Gd8Si4O19 in P1, No. 1 by r2SCAN => modulus of rigidity 54 GPa, E-modulus 141 GPa
Zr4TlC2Bi3 in R-3m, No. 166 by r2SCAN => net magnetic moment μ 0.0 μB per atom
ilmenite ZnSnO3 by r2SCAN => mass per unit volume 6.76 g cm⁻³, decomposition energy (negative if stable) 55 meV/atom, cohesive energy (E_coh) 4.37 eV/atom
Hf2Zr2N5H in C2, No. 5, (30-1) facet by PBEsol => γ_surf 1.4 J m⁻²
Co8Rh in I4/mmm, No. 139 by r2SCAN => formation enthalpy 0.0 eV/atom
wurtzite CdSe in P6_3mc, No. 186 by r2SCAN+rVV10 => atomic volume 28 Å3/atom; vs experiment: volume = 28.05 Å³/atom (diffraction)
Pr2PdSnO7 in Imma, No. 74 by PBEsol (remark: 4f levels left out) => calculated minimum vertical gap between the valence and conduction bands 1.18 eV
Zn28PdO30 in P31m, ion: Ni2+, site: Zn by NEVPT2 => E(³T_2) of Ni²⁺ 1.05 eV, d–d excitation energy to the ³T_1(F) state of nickel(II) 1.78 eV, Ni²⁺ ³A_2 → ³T_1(P) transition energy 3.39 eV
W2Se3S in P6_3/mmc, No. 194 by HSE06 => calculated minimum vertical gap between the valence and conduction bands 2.02 eV, calculated Eg^SOC 1.71 eV, mass per unit volume 7.83 g cm⁻³, decomposition energy (negative if stable) 1 meV/atom
Na3O(N3) in P4/mbm by r2SCAN+rVV10 => atomic volume 14 Å3/atom
KTi2O2N in P6_3/mmc, No. 194 by r2SCAN => mass per unit volume 4.44 g cm⁻³, decomposition energy (negative if stable) 40 meV/atom, cohesive energy (E_coh) 5.85 eV/atom, total DOS at the Fermi energy 0.28 per eV per atom
KAl7Si2F30 in P-3 by r2SCAN => mass per unit volume 3.15 g cm⁻³, decomposition energy (negative if stable) 21 meV/atom, cohesive energy (E_coh) 5.25 eV/atom